| Compound | Space group | Case | measured | Theory | Remark | Calculated band gap [eV] |
|---|---|---|---|---|---|---|
| Ag2ZnSi2 | C2/m, #12 | - | - | r2SCAN | - | 0.00 |
| SrV2O6 | C2/m, #12 | (1 1 0) surface plane, 10.0 Å film | - | LDA | doubtful: this method may have relaxed the cell to another structure than the given one | 2.31 |
| Ti2Ge | P-62m | (10-10) surface, 17.9 Å film | - | r2SCAN | - | 0.00 |
| Mo4C3 | R3m, #160 | (11-20) surface plane, 6.0 Å film | - | HSE06 | - | 0.00 |
| La4PdNi | P4/mcc, #124 | (1 0 1) surface plane, 7.1 Å film | - | HSE03 | - | 0.00 |
| CaLaZnIn | F-43m, #216 | (1 1 0) surface plane, 10.7 Å film | - | vdW-DF3-opt1 | - | 0.00 |
| Ca2NH | Fd-3m, #227 | (1 1 0) surface plane, 8.8 Å film | - | TASK | doubtful: the result may have an error that comes from the set-up or the analysis | 1.55 |
| Sn4PtS9Se | Cm | sheet, 2 layers | - | HSE06+D3(BJ) | - | 2.34 |
| Ga4BNP4 | Cm, #8 | - | - | HSE06 | - | 1.16 |
| CoPt2Ni3 | Cm, #8 | (0 1 0) surface plane, 6.6 Å film | - | PBEsol | - | 0.00 |
| LaY4Al5 | P4/mmm, #123 | (1 0 1) surface plane, 10.6 Å film | - | HSE03+SOC | - | 0.00 |
| tetragonal AgInSe2 | - | (1 1 0) surface plane, 8.6 Å film | bulk AgInSe2 (I-42d): band gap = 1.2 eV (powder, optical band gap) | LDA | - | 1.02 |
| GdCd2 | P6/mmm | (11-20) surface, 9.8 Å film | - | HSE06 | - | 0.00 |
| 1T-TiS2 | - | - | optical gap = 0.7 eV (C6, 298 K, Ti1+xS2, x near 0) | LDA | - | 0.00 |
| PdNiP | P4/nmm, #129 | (1 0 0) surface plane, 10.7 Å film | - | HSE06 | - | 0.00 |
| Co2NiGa3 | P4/mmm, #123 | (1 1 0) surface plane, 3.9 Å film | - | HISS | - | 0.00 |
| La2Pd6Al | R-3m, #166 | (10-11) surface plane, 9.6 Å film | - | optB86b-vdW | - | 0.00 |
| Rb2TiCl4Br2 | I4/mmm, #139 | (1 0 0) surface plane, 10.7 Å film | - | HSE06 | - | 3.18 |
| ordered Sn2HgSe0.5STe1.5 | Pm, #6 | - | - | r2SCAN | - | 0.55 |
| RhBiSe | P213, #198 | - | - | PBEsol+DMFT | - | 0.45 |
| MgTaRh2 | I4/mmm | - | - | HISS | - | 0.00 |
| HfFeB4 | Cmmm, #65 | (1 1 0) surface plane, 11.1 Å film | - | HSE06 | - | 0.00 |
| PtPd5GeSi2 | Amm2, #38 | (0 1 0) surface plane, 11.2 Å film | - | v2-sregTM | - | 0.00 |
| CsRbTlBi | - | (010)-oriented slab, about 9 Å thick (on the ordered crystal's own axes) | - | PBEsol | - | 0.00 |